Calculated properties

Cs2Ge2Ni2O7 (P-31m); PBE+U; net magnetic moment: 0.00 μB/atom
calcite CCaO3; HSE06@PBE; calculated band gap: 7.25 eV
AlMn2W (Fm-3m); WC; density of states within about 0.2 eV of the Fermi level: 0.787 states/eV per atom; mean Fermi velocity: 2.288 10⁵ m/s; spin polarisation near the Fermi level: -67.22 %; largest spin moment on one atom: 0.554 μB
westerveldite (AsFe), (010)-plane biaxial strain: -1.2%; WC; net magnetic moment: 0.00 μB/atom
BiCa3P (Pmm2); PBE+D3(BJ); density of states within about 0.2 eV of the Fermi level: 0.360 states/eV per atom
B4CoFe3 (Imm2), under uniaxial strain of -0.5% in the [100] direction; SCAN; density of states within about 0.2 eV of the Fermi level: 0.380 states/eV per atom; spin polarisation near the Fermi level: -41.65 %; largest spin moment on one atom: 1.965 μB; energy relative to the unstrained cell: 0.210 meV/atom; uniaxial stress, positive in tension: -1.867 GPa
ordered Si0.5Ge0.5 (Cm); DFT (PBE); hole mass (harmonic mean over directions): 0.133 m_e
3R-CuO2Rh; vdW-DF-cx; volume: 11.6 Å³/atom; vs measured: volume = 11.71 Å³/atom (diffraction)
KBe2BO3F2 (R-3c), +2.4% uniaxial strain along [0001]; HSE06+D3(BJ); calculated smallest direct gap: 7.899 eV; vs measured: unstrained KBe2BO3F2 (R32): optical gap = 8.43 eV (UV absorption edge)
Ir3Pt18V7 (P-3m1); DFT (PBE); lattice constant a: 5.524 Å; lattice constant c: 15.77 Å
ordered Mg0.75Zn0.25O (Pm-3m), under uniaxial strain of +2.4% in the [111] direction; DFT (PBEsol); lowest optical phonon at the zone centre (negative if imaginary): 176.3 cm⁻¹; mean electronic relative permittivity: 3.750; long-wavelength refractive index (mean over directions): 1.937; birefringence (extraordinary less ordinary index): 0.016
GeNb3 (Pm-3m); DFT (PBEsol) (remark: doubtful: the k-mesh, or the interpolation on it, may be too coarse); density of states within about 0.2 eV of the Fermi level: 0.895 states/eV per atom; mean Fermi velocity: 3.321 10⁵ m/s
diamond (C), (111)-plane biaxial strain: +0.5%; non-SCC DFTB (tight binding); energy relative to the unstrained cell: 1.189 meV/atom; mean in-plane stress, positive in tension: 6.621 GPa
Ba2Cl2O (Cmmm); DFT (PBEsol); formation energy: -2.55 eV/atom
SSeSn4Te2 (Pm), +1.6% (001) biaxial strain, out-of-plane dimension fixed; r2SCAN meta-GGA; calculated band gap: 0.75 eV
MnFeBO4 (Pnma); PBE+U; largest spin moment on one atom: 4.600 μB
ordered GeS0.5Se0.5 (Pmn2_1), -1.5% uniaxial deformation along [100], cell otherwise fixed; rev-vdW-DF2; calculated band gap: 0.61 eV; vs measured: unstrained GeS0.5Se0.5 (alloy, Pnma): band gap = 1.28 eV (optical absorption)
Cd4SeSTe2 (Pm); r2SCAN meta-GGA; formation energy: -0.63 eV/atom
α-quartz SiO2 (P3221), -1.2% uniaxial strain along [0001]; BKS (force field); energy relative to the unstrained cell: 0.603 meV/atom; uniaxial stress, positive in tension: -1.260 GPa
Si7C (P-43m), +3% uniaxial strain along [001]; GFN1-xTB (tight binding); density of states within about 0.2 eV of the Fermi level: 0.152 states/eV per atom; energy relative to the unstrained cell: 5.475 meV/atom; uniaxial stress, positive in tension: 3.056 GPa
ordered Al0.75Ga0.25N (Pm-3m), (001)-plane biaxial strain: +1.5%; LAK; calculated band gap: 2.67 eV; vs measured: Al0.75Ga0.25N (alloy, wurtzite, P63mc): band gap = 5.25 eV (film, 300 K, deep-UV photoluminescence)
Al4As2PSb (Pm), (001)-plane biaxial strain: -2%; DFT (PBE); energy relative to the unstrained cell: 9.133 meV/atom; mean in-plane stress, positive in tension: -3.074 GPa
C2TiV (P4/mmm); DFT (PBE); resistivity times mean free path, ρλ (mean over directions): 9.550 10⁻¹⁶ Ω m²; resistivity times mean free path, ρλ (in the basal plane): 10.40 10⁻¹⁶ Ω m²; resistivity times mean free path, ρλ (along c): 8.204 10⁻¹⁶ Ω m²; Poisson's ratio (Hill average): 0.208; longitudinal speed of sound in a polycrystal: 10.07 km/s; transverse speed of sound in a polycrystal: 6.116 km/s
SnBiSbTe4 (R3m); DFT-LDA; formation energy: -0.20 eV/atom
LaO6Pb2Ta (R3), R3 site ordering, fraction of unlike pairs = 59%; HSE06@PBE; calculated band gap: 3.42 eV
TaNb4N5 (Amm2), -1.6% biaxial strain in the (001) plane; r2SCAN meta-GGA; calculated band gap: 0.00 eV
AuBi4CuSn4 (C2), +2.4% (001) biaxial strain, out-of-plane dimension fixed; DFT (PBE); mean distance to the nearest neighbour: 2.907 Å; shortest distance from Sn to its first shell of neighbours: 2.788 Å; longest distance from Sn to its first shell of neighbours: 3.462 Å
S5SeSn2Ti (P3m1); r2SCAN meta-GGA; hole mass (harmonic mean over directions): 0.565 m_e
dolomite CaMgC2O6 (R-3), -2.4% biaxial strain in the (0001) plane; DFT (PBEsol); lowest optical phonon at the zone centre (negative if imaginary): 127.7 cm⁻¹; mean electronic relative permittivity: 2.814; long-wavelength refractive index (mean over directions): 1.678; birefringence (extraordinary less ordinary index): -0.175; vs measured: unstrained CaMgC2O6 (dolomite, R-3): refractive index = 1.64 (orientation-averaged, visible, relative to air), size of the birefringence = 0.185 (at 589 nm)
half-Heusler ScNiSb (F-43m); DFT (PBEsol) (remark: doubtful: the gap is so narrow that the bands may be inverted); hole mass (harmonic mean over directions): 0.355 m_e
AgCuGa (I4mm); DFT (PBEsol); density: 9.283 g/cm³; mean distance to the nearest neighbour: 2.598 Å; lattice constant a: 3.151 Å; lattice constant c: 8.691 Å; mean distance from the Ga site to its 14 nearest neighbours: 2.828 Å
MnO3Ti (R3c), at p = 4 GPa; r2SCAN meta-GGA; largest spin moment on one atom: 4.415 μB; vs measured: MnO3Ti (R3c) at ambient pressure: ordered moment = 3.9 μB (for Mn, at 2 K, by neutron diffraction)